Calculated properties

We ran linear response in PBEsol on tetragonal YIrP (I4_1md) and found that its EPC constant λ is 0.84.
We ran linear response in PBEsol on tetragonal ZrCd (P4/nmm) and found that its EPC constant λ is 0.57.
We ran linear response in PBEsol on tetragonal TiPt8 (I4/mmm) and found that its EPC constant λ is 0.31.
We ran linear response in PBEsol on cubic La3Ge (Pm-3m) and found that its EPC constant λ is 1.50.
We ran linear response in PBEsol on cubic ScRhSb (F-43m) and found that its EPC constant λ is 0.43.
When tetragonal TiIn (P4/mmm) is calculated with linear response in PBEsol, the EPC constant λ is 0.25.
We ran linear response in PBEsol on cubic ScHfRu2 (Fm-3m) and found that its EPC constant λ is 0.14.
We ran linear response in PBEsol on Zr2P3S (P4mm) and found that its EPC constant λ is 0.51.
When cubic LiHf2Re (Fm-3m) is calculated with linear response in PBEsol, the EPC constant λ is 0.45.
When tetragonal NbGa2Al (I4/mmm) is calculated with linear response in r2SCAN, the EPC constant λ is 0.09.
When hexagonal SmIr3B2 (P6/mmm) is calculated with linear response in r2SCAN, the EPC constant λ is 0.87.
When LaSi2 (P6/mmm) is calculated with linear response in PBEsol, the EPC constant λ is 0.94.
We ran linear response in r2SCAN on TiCu2P (Cmcm) and found that its EPC constant λ is 0.46.
We ran linear response in PBEsol on tetragonal ZrTe4 (P4/mcc) and found that its EPC constant λ is 0.33.
We ran linear response in PBEsol on cubic TiCuAuZn (F-43m) and found that its EPC constant λ is 0.51.
We ran linear response in PBEsol on orthorhombic CaAg2Tl (Pmma) and found that its EPC constant λ is 0.40.
When rhombohedral Sc2ON (R-3m) is calculated with linear response in PBEsol, the EPC constant λ is 0.33.
When orthorhombic Ag2Pb3Bi (Fmm2) is calculated with linear response in PBEsol, the EPC constant λ is 0.81.
When tetragonal NaRa7Pt (I4mm) is calculated with linear response in PBEsol, the EPC constant λ is 0.31.
When orthorhombic SrPtTl2 (Cmcm) is calculated with linear response in PBEsol, the EPC constant λ is 0.51.
We ran linear response in PBEsol on cubic LiSn3 (Pm-3m) and found that its EPC constant λ is 1.04.
We ran linear response in PBEsol on tetragonal Zr2NbIn (P4/mmm) and found that its EPC constant λ is 0.76.
We ran linear response in PBEsol on Li2InPb2 (I4/mmm) and found that its EPC constant λ is 0.84.
When hexagonal BaPd3Tl2 (P6mm) is calculated with linear response in PBEsol, the EPC constant λ is 0.22.
When tetragonal yttrium disilicide is calculated with linear response in PBEsol, the EPC constant λ is 0.73.
We ran linear response in PBEsol on HfTiGaC (P-3m1) and found that its EPC constant λ is 0.21.
When Pd2AgH2 (I4/mmm) is calculated with linear response in r2SCAN, the EPC constant λ is 0.24.
Experimentally, SnAs (Fm-3m) has an electron–phonon coupling constant of 0.7 (NaCl-type (rock salt), by McMillan's formula, heat capacity with McMillan formula). When rock-salt tin monoarsenide is calculated with linear response in r2SCAN, the EPC constant λ is 0.55.
We ran linear response in PBEsol on 1T-PdSe2 (P-3m1) and found that its EPC constant λ is 0.41.
When cubic SrYTl2 (Fm-3m) is calculated with linear response in PBEsol, the EPC constant λ is 0.51.
We ran linear response in PBEsol on tetragonal Pd2CuH2 (I4/mmm) and found that its EPC constant λ is 0.40.
We ran linear response in r2SCAN on cubic Nb6ZnTe (Pm-3) and found that its EPC constant λ is 1.01.